Computed values

formula & space group & system & method & remark & result & experiment \\
\hline
FeCoPt & C2/m & +1% biaxial strain in the (100) plane & PBEsol & - & DOS near EF (about ±0.2 eV) 0.942 states/eV per atom; spin polarization near EF -62.94 %; largest local magnetic moment (spin contribution) 2.753 μ_B; total energy per atom referenced to zero strain 2.871 meV atom⁻¹; average of the two in-plane principal stresses (tension taken as positive) 3.880 GPa & - \\
anatase titanium dioxide & - & +2% biaxial strain parallel to (001), zero out-of-plane strain & PBE0 & - & calculated electronic band gap 4.24 eV & unstrained TiO2 (anatase, I41/amd): band gap = 3.26 eV \\
HfZrSi2O8 & I-4m2 & +1.5% biaxial strain in the (001) plane & LDA & without LO-TO splitting & highest optical phonon frequency at Γ 1006 cm⁻¹ & unstrained HfZrSi2O8 (alloy, I41/amd): highest zone-centre phonon = 1014 cm⁻¹ (Raman spectroscopy) \\
Tl₃SbS₃ & R3m, No. 160 & - & rSCAN & - & conduction-band effective mass 0.41 m₀ & electron mass = 0.12 m_e (10 K, from exciton line shapes in wavelength-modulated reflection) \\
antifluorite rubidium sulfide & - & - & PET-OMat-S (machine-learned potential) & - & mean atomic volume 40.1 Å³ per atom & volume = 37.31 Å³/atom (diffraction) \\
rhombohedral lithium niobate & R3c, No. 161 & - & PBE & - & mean atomic volume 10.9 Å³ per atom & volume = 10.62 Å³/atom (293 K, diffraction) \\
vanadium iron cobalt germanide (VFeCoGe) & F4̄3m, No. 216 & - & PBE & - & net magnetic moment μ 0.49 μB/atom & VFeCoGe (alloy, Im-3m): saturation moment per atom = 0.4481 μB (100 K, magnetization isotherm to 3 T) \\
yttrium scandium indium nitride (YSc₃InN₅) & Cm, No. 8 & uniaxial strain ∥ [010]: +1.2% & LDA & - & harmonic mean of the directional hole effective masses 0.582 m₀; total energy per atom referenced to zero strain 1.774 meV atom⁻¹; axial stress under uniaxial loading (tensile positive) 4.185 GPa & - \\